r2SCAN+D3(BJ)-ATM predicts that trigonal Mg$_{2}$TiO$_{4}$ [P-3m1, No. 164] (remark: doubtful: it includes the strain energy of another functional's geometry) has an E$_{form}$ of -3.08 eV/atom. In the lab, Mg2TiO4 (alloy, Fd-3m) shows a formation enthalpy of -2163 kJ/mol (298 K, quoted from thermochemical tables). r2SCAN+rVV10 predicts that orthorhombic In$_{4}$GaN$_{5}$ [Imm2, No. 44] (remark: doubtful: it includes the strain energy of another functional's geometry) has an E$_{form}$ of -0.22 eV/atom. PBEsol gives BaCu4P2 [Cmmm] an E$_{form}$ of -0.45 eV/atom. MACE-MPA-0 (machine-learned potential) predicts that trigonal BaSrPt$_{2}$Ga$_{2}$ [P-3m1, No. 164] has an E$_{form}$ of -0.80 eV/atom. HSE06 predicts that NbRh2Pt [P4/mmm] (remark: doubtful: it includes the strain energy of another functional's geometry) has an E$_{form}$ of -0.76 eV/atom. LAK gives tetragonal Zn$_{2}$PAt [I-42d, No. 122] (remark: doubtful: it includes the strain energy of another functional's geometry) an E$_{form}$ of -0.55 eV/atom. PET-MAD-S 1.6 (machine-learned potential) predicts that Na2YBiTe4 [P2/m] has an E$_{form}$ of -1.13 eV/atom. PBEsol predicts that monoclinic CaY$_{2}$F$_{8}$ [C2/m, No. 12] has an E$_{form}$ of -4.04 eV/atom. PET-OMat-S (machine-learned potential) gives monoclinic Hf$_{2}$W [C2/m, No. 12] an E$_{form}$ of 0.08 eV/atom. LAK predicts that trigonal TiSi$_{2}$S$_{6}$ [P-31m, No. 162] has an E$_{form}$ of -0.69 eV/atom. optB88-vdW gives rhombohedral MnFe$_{2}$Pt [R-3m, No. 166] (remark: not the ground state; doubtful: it includes the strain energy of another functional's geometry) an E$_{form}$ of 0.13 eV/atom. HSE06 predicts that tetragonal ZrRhAu$_{2}$ [P4/mmm, No. 123] has an E$_{form}$ of -0.50 eV/atom. SCAN gives Ag2HgCl2Br2 [C2] (remark: doubtful: it includes the strain energy of another functional's geometry) an E$_{form}$ of -0.56 eV/atom. rev-vdW-DF2 predicts that monoclinic SrAs$_{3}$ [C2/m, No. 12] (remark: doubtful: it includes the strain energy of another functional's geometry) has an E$_{form}$ of -0.57 eV/atom. LDA gives cubic CaMgGa$_{2}$ [Fm-3m, No. 225] (remark: doubtful: it includes the strain energy of another functional's geometry) an E$_{form}$ of -0.36 eV/atom. MACE-MPA-0 (machine-learned potential) gives ReNi5 [Cmmm] an E$_{form}$ of 0.02 eV/atom.